1. Zn3Se2Te (space group I-4m2, no. 119): HSE06@PBE calculated smallest direct gap 1.992 eV
2. Sn2PbSiO8 (space group Cmm2, no. 35), at the lattice parameters of Sn2GeSiO8: HISS calculated smallest direct gap 4.518 eV
3. Fe2Al3Ga (space group C2, no. 5): HSE calculated smallest direct gap 1.124 eV
4. MgCdTe2 (space group P-4m2), +3% biaxial strain in the (001) plane, other dimensions held: PBEsol0 calculated smallest direct gap 2.539 eV
5. Cu6SnWSe4S4 (space group Imm2), +0.8% biaxial strain in the (010) plane: DD-RSH-CAM calculated smallest direct gap 1.833 eV
6. half-Heusler NbIrGe (space group F-43m), +3% uniaxial strain along [111]: AM05+SOC calculated smallest direct gap 0.972 eV
7. CsTlI2 (space group R3m, no. 160): HSE calculated smallest direct gap 3.765 eV
8. MgZn2Te3 (space group P3m1, no. 156): HSE calculated smallest direct gap 2.245 eV
9. As3P (space group P-1, no. 2): PBE0 calculated smallest direct gap 0.918 eV
10. ZrTiPt2Si2 (space group P-4m2, no. 115), -0.8% (100) biaxial strain: HSE calculated smallest direct gap 1.733 eV
11. yttrium oxytelluride (Y2O2Te) (space group I4/mmm, no. 139), +0.8% (110) biaxial strain: B3PW91 calculated smallest direct gap 3.505 eV
12. silicon (Si) (space group C2/m, no. 12), ε_[100] = -1%, uniaxial: mBJ calculated smallest direct gap 1.090 eV; vs experiment: unstrained Si (Fd-3m): smallest direct gap = 3.48 eV
13. Y3ScC2Se2 (space group P3m1, no. 156): HSE calculated smallest direct gap 1.070 eV
14. Hf2PtS2Se4 (space group P3m1, no. 156): r²SCAN+rVV10 calculated smallest direct gap 1.328 eV
15. Al2InGaAsSb3 (space group Amm2, no. 38), at the lattice parameters of Al2InGaPSb3: HISS+SOC calculated smallest direct gap 0.186 eV
16. Ca2CdTe2S (space group Immm, no. 71), at the lattice parameters of Ca2MgTe2S: HSE calculated smallest direct gap 2.303 eV
17. W2Se3Te (space group P-6m2, no. 187): HSE06+D3(BJ) calculated smallest direct gap 1.466 eV, shear modulus (Hill average) 58.35 GPa, Young's modulus (Hill average) 137.2 GPa, elastic constant C11 223.6 GPa, elastic constant C12 38.90 GPa, elastic constant C13 17.56 GPa
18. CsAuF6 (space group R-3m), +1% biaxial strain in the (0001) plane, other dimensions held: r²SCAN calculated smallest direct gap 2.926 eV
19. In4PAs2Sb (space group I-42m): HSE calculated smallest direct gap 0.462 eV
20. MgZnPbSnS4 (space group P2/m, no. 10), ε_[010] = +2.4%, uniaxial: SCAN0 calculated smallest direct gap 1.434 eV
21. In2SeS (space group Pmn21, no. 31): DD-r²SCANH calculated smallest direct gap 2.472 eV
22. ZrSn2S2Se4 (space group P3m1, no. 156), +2.4% [0001] uniaxial strain, lateral dimensions fixed: HSE06+D3(BJ) calculated smallest direct gap 1.540 eV, energy relative to the unstrained cell 1.714 meV/atom, uniaxial stress, positive in tension 0.917 GPa
23. pyrite-type magnesium peroxide, -1% (001) biaxial strain: M11 calculated smallest direct gap 12.38 eV; vs experiment: MgO2 (Pa-3): optical gap = 4.41 eV (nanostructure, UV-Vis absorption)
24. orthorhombic CsPbBr3 (space group Pnma), +2.4% uniaxial strain along [100]: HSE calculated smallest direct gap 3.873 eV